First-principles data

At the PBE level, hexagonal cesium cobalt trichloride (P63/mmc) (no spin) shows a volume per atom of 26.8 Å3/atom. In experiments on CsCoCl3 (P63/mmc), the volume is 27.09 Å³/atom (diffraction).
According to HSE06, Fe2OSe (I-4m2) (remark: not the ground state) has a maximum site-projected spin moment of 3.254 Bohr magnetons.
According to PET-OMAD-S (machine-learned potential), C15 ZrV2 has a second-order elastic constant C11 of 119.5 GPa, a second-order elastic constant C12 of 126.0 GPa and a second-order elastic constant C44 of 0.51 GPa.
According to PBE, monoclinic Pt2PdNiSi4 (Pm) (+2% uniaxial strain along [001]) has a calculated E_g of 0.00 eV.
At the r2SCAN+rVV10 level, monoclinic Nb2WTiO8 (Pm) shows a DOS near E_F (about ±0.4 eV) of 0.446 states/eV per atom.
At the PBEsol level, a sheet of zirconium dibromide (on the lattice of ZrI2) shows a calculated minimum direct band gap of 0.387 eV.
According to SevenNet-0 (machine-learned potential), monoclinic Mg3CdZn2O6 (Cm) has a formation energy of -1.98 eV per atom.
According to LDA, cubic LiCaBi (F-43m) has an incompressibility of 32 GPa.
According to PBEsol, orthorhombic AuSi4 (Ccce) (at 10 GPa) has a largest Si–ligand distance in the first coordination shell of 2.550 Å and a volume change of -7.096 %.
According to PET-OMAD-S (machine-learned potential), tetragonal SnPbS2 (P4/nmm) (on the lattice of SnPbSe2) has a lowest Γ-point phonon frequency excluding acoustic modes (imaginary reported as negative) of -95.74 cm-1.
At the rVV10 level, aleksite (PbBi2S2Te2) shows a volume per atom of 31.3 Å3/atom.
According to PBE, orthorhombic TiSiC2 (Ima2) has an electron effective mass m* of 0.81 m₀.
At the SevenNet-0 (machine-learned potential) level, cubic MnFeTi4O8 (F-43m) (+1% biaxial strain in the (001) plane) shows a volume per atom of 11.4 Å3/atom.
At the PET-MAD-S 1.6 (machine-learned potential) level, Hf3Ti4N7 (R-3m) (+1.6% biaxial strain in the (0001) plane) shows an E_strain of 6.628 meV per atom and an average of the two in-plane principal stresses (tension taken as positive) of 6.346 GPa.
According to PBE, orthorhombic Mg2CdPb (Pmm2) has a calculated E_g of 0.00 eV.
According to SevenNet-0 (machine-learned potential), B2 CuPd (+1% biaxial strain in the (001) plane) has a volume per atom of 13.7 Å3/atom. Experiment gives unstrained CuPd (Pm-3m) a volume of 13.34 Å³/atom (diffraction).
According to PET-MAD-S 1.6 (machine-learned potential), monoclinic AlSbP2Br2 (P2/m) has a volume per atom of 24.1 Å3/atom.
At the HSE06 level, trigonal InGaAlP3 (P3m1) (on the lattice of InGaAlAs3) shows a calculated minimum direct band gap of 1.002 eV.
At the r2SCAN level, AgBF4 (Cmcm) (remark: without LO-TO splitting) shows a highest optical phonon frequency at Γ of 1069 cm-1.
At the PBE level, Li2ClBr (R-3m) (+0.75% shear strain between [1-100] and [0001]) shows an average nearest-neighbour interatomic distance of 2.634 Å, a shortest Cl–X distance (X in the first shell) of 2.609 Å and a largest Cl–ligand distance in the first coordination shell of 2.626 Å.
According to PBE, Ti3CN2 (P-3m1) (+1.5% biaxial strain in the (0001) plane) has a DOS near E_F (about ±0.2 eV) of 0.403 states/eV per atom, an E_strain of 7.603 meV per atom and an average of the two in-plane principal stresses (tension taken as positive) of 8.176 GPa.
At the PBEsol level, Ca3Y3Sn2 (Pmmm) (on the lattice of Ca3La3Sn2) shows a DOS near E_F (about ±0.2 eV) of 1.089 states/eV per atom.
At the LDA level, trigonal SnGe7 (P3m1) shows a formation energy of 0.04 eV per atom.
At the PBEsol level, CuPt-ordered In2AsSb (R3m) (-1.6% biaxial strain in the (11-20) plane) shows a lattice strain perpendicular to the (11-20) planes of 1.263 %.